Simulation summary

* In$_{5}$PAs$_{3}$Sb (R3m): GFN1-xTB (tight binding) (remark: without LO-TO splitting) highest-frequency Γ mode without LO–TO splitting 331 1/cm
* In$_{2}$WO$_{6}$ (P$\bar{3}$1m): GGA-PBEsol bulk modulus 202 GPa
* PdCu$_{4}$Bi (F$\bar{4}$3m), constrained to the PdCu$_{4}$Sb lattice: r2SCAN meta-GGA minimum optical phonon frequency ω$_{min}$ at the Γ point (imaginary modes negative) 73.59 1/cm
* chalcopyrite silver thiogallate, under biaxial strain of -4.5% in the (001) plane, other dimensions fixed: GGA-PBEsol (remark: without LO-TO splitting) highest-frequency Γ mode without LO–TO splitting 406 1/cm; vs measured: unstrained AgGaS2 (I-42d): highest zone-centre phonon 368 cm⁻¹ (a transverse E mode)
* orthorhombic ordered Ba0.5Sr0.5RhCoAs2 (No. 21): DFT-LDA theoretical energy gap 0.00 eV
* KLiGa$_{2}$S$_{4}$ (I$\bar{4}$): PBE0 theoretical lowest direct band-gap energy E$_{dir}$ 4.409 eV
* PtAu$_{2}$Zn (P4mm), constrained to the NiAu$_{2}$Zn lattice: HSE06 hybrid DFT theoretical energy gap 0.00 eV
* BiCuO$_{2}$ (P6$_{3}$/mmc), constrained to the YCuO$_{2}$ lattice: r2SCAN meta-GGA (remark: without LO-TO splitting) highest-frequency Γ mode without LO–TO splitting 797 1/cm